Calculated properties

| Formula | Space group | Case | Theory | Remark | Result | experiment |
|---|---|---|---|---|---|---|
| Rb3Rh2I9 | P63/mmc | (10-10) surface, against: TiO2 | HSE06, as a correction to r2SCAN+rVV10 | about 0.3 eV more on a face of like energy | E_vac − E_VBM (HSE06) 5.71 eV; HSE06 electron affinity 4.06 eV | - |
| orthorhombic OsB2 | Pmmn | - | r2SCAN+rVV10 | - | mean atomic volume 9.1 Å3/atom | volume 9.18 Å³/atom (diffraction) |
| Pt8Ag(0001) | #162 | - | DFT-r2SCAN | - | surface energy 1.56 J m-2 | - |
| antifluorite Mg2Ge | - | hydrogen interstitial | DFT-r2SCAN | - | ΔV_rel(H_i) 1.4 Å³; ΔM_tot of the cell on adding one H atom 0.00 μ_B | - |
| ScTi8O6 | P-3m1 | - | DFT-r2SCAN | - | density 5.09 g/cm^3; energy relative to the most stable decomposition products 151 meV per atom; cohesive energy 6.16 eV/atom; density of states at the Fermi energy 0.54 per eV per atom | - |
| TcSi23O47F | #1 | - | DFT-HSE06 | - | theoretical band gap Eg 3.32 eV | - |
| alpha-PbO | P4/nmm | - | the study of doping limits (r2SCAN+rVV10, against HSE06's band edges) | - | p-type Fermi-level pinning energy above the valence-band maximum 0.04 eV; depth of the n-type pinning level below the bottom of the conduction band -0.58 eV | - |
| AgBSe2 | #122 | - | r2SCAN+rVV10 | - | formation energy from the elements -0.13 eV/atom | - |
| Lu7ScHf6N14 | #148 | - | DFT-r2SCAN | - | density 12.25 g/cm^3; energy relative to the most stable decomposition products 5 meV per atom; cohesive energy 7.03 eV/atom | - |
| Ta2Te3 | #12 | - | r2SCAN+D4 | - | density 9.22 g/cm^3; energy relative to the most stable decomposition products -22 meV per atom; density of states at the Fermi energy 0.32 per eV per atom | - |
| PdInGa | #216 | - | DFT-r2SCAN | - | magnetization M 0.00 Bohr magnetons per atom | - |
| ThCo2P2 | #129 | - | DFT-r2SCAN | - | B0 181 GPa | - |
| Sc2NiGa | Fm-3m | - | DFT-r2SCAN | - | formation energy from the elements -0.55 eV/atom | - |
| Co2Ni | #71 | - | DFT-r2SCAN | - | mean atomic volume 10.6 Å3/atom | - |
| Ti4Co7Si6 | #229 | - | DFT-r2SCAN | - | magnetization M 0.00 Bohr magnetons per atom | - |
| VMo2O6 | P42/mnm | (110) surface | RPBE | - | E_ads(H) from RPBE -0.38 eV | - |
| Pb12O17 | #10 | - | DFT-r2SCAN | - | modulus of rigidity 17 GPa; Young's modulus E 46 GPa | - |
| TiBr3 | Fddd | - | r2SCAN+rVV10 | - | theoretical band gap Eg 0.65 eV | - |
| NbO(AsO4) | Cc | - | DFT-r2SCAN | - | formation energy from the elements -2.11 eV/atom | - |
| InAl2BO6 | #62 | - | DFT-HSE06 | - | theoretical band gap Eg 5.34 eV | - |
| LiScS2 | #166 | - | DFT-r2SCAN | - | theoretical band gap Eg 1.87 eV | - |
| cubic Sr2Si | Fm-3m | - | DFT-HSE06 | - | formation energy from the elements -0.39 eV/atom | Sr2Si (Pnma): formation enthalpy -119.1 kJ/mol (powder, 298 K, Knudsen effusion mass spectrometry and weight loss) |
| NdZnSbO | #129 | - | DFT-HSE06 | - | mean atomic volume 20.9 Å3/atom | - |
| wurtzite GaN | #186 | - | DFT-HSE06 | - | magnetization M 0.00 Bohr magnetons per atom | - |
| AgBe2AlO4 | #166 | - | DD-r2SCANH with spin-orbit coupling | - | minimum direct energy gap less the fundamental gap with the dielectric-dependent hybrid DD-r²SCANH 0.61 eV | - |
| Mg3In4(0 1 0) | #65 | - | DFT-r2SCAN | - | Cl adsorption energy (r2SCAN) -1.87 eV | - |
| HgMn6O13 | #148 | - | r2SCAN+U | - | formation energy from the elements -1.65 eV/atom | - |
| CsBa11Th4Au24Zn8 | #65 | - | DFT-r2SCAN | - | γ (most stable face and termination) 0.18 J m-2; work function Φ for the most stable facet and termination 1.81 eV | - |
| V2O5 | #62 | - | HSE06+D3 | - | magnetization M 0.00 Bohr magnetons per atom | - |
| In2Ge2S5 | #33 | - | DFT-r2SCAN | - | magnetization M 0.00 Bohr magnetons per atom | - |
| Zr2W3Re(1 0 0) | #212 | - | DFT-r2SCAN | - | surface energy 3.28 J m-2 | - |
| AcRhSi3(1 3 1) | #65 | - | DFT-r2SCAN | - | work function Φ 3.47 eV | - |